Task: estimate the r2SCAN+rVV10 result for Ba$_2$PtSn$_6$ (Amm2, orthorhombic).
Answer: bulk modulus 47 GPa

Task: estimate the r2SCAN result for Ca$_7$O$_{48}$Ru$_{16}$V (P-31m, trigonal).
Answer: bulk modulus 114 GPa

Q: What does r2SCAN+rVV10 give for BaPdSb$_2$ (Cmcm, orthorhombic)?
A: The bulk modulus is 63 GPa.

Q: What does r2SCAN give for B$_4$TaW$_3$ (Pmm2, orthorhombic)?
A: The bulk modulus is 344 GPa.
As measured, Ta0.25W0.75B (alloy, Cmcm) has a bulk modulus of 340 GPa (radial X-ray diffraction in a diamond-anvil cell).

Q: What does r2SCAN+rVV10 give for Br$_3$La$_3$Si (I4$_1$32, cubic)?
A: The bulk modulus is 35 GPa.

Task: estimate the r2SCAN result for SnSr$_2$ (Pnma, orthorhombic).
Answer: bulk modulus 27 GPa

Task: estimate the r2SCAN result for CaPPt (I4$_1$md, tetragonal).
Answer: bulk modulus 109 GPa

Task: estimate the r2SCAN result for Fe5CoGe6 (P2/m).
Answer: bulk modulus 123 GPa

Q: What does r2SCAN give for Ag$_8$F$_{28}$MoSc$_3$Zn$_4$ (Pm, monoclinic)?
A: The bulk modulus is 67 GPa.

Task: estimate the r2SCAN result for Ag$_3$GaLa$_4$ (P4/mmm, tetragonal).
Answer: bulk modulus 54 GPa

Task: estimate the PBEsol result for O$_2$PbY$_2$ (I4/mmm, tetragonal).
Answer: bulk modulus 66 GPa

Task: estimate the r2SCAN+rVV10 result for Bi$_2$CaSe$_4$ (R-3m, rhombohedral).
Answer: bulk modulus 36 GPa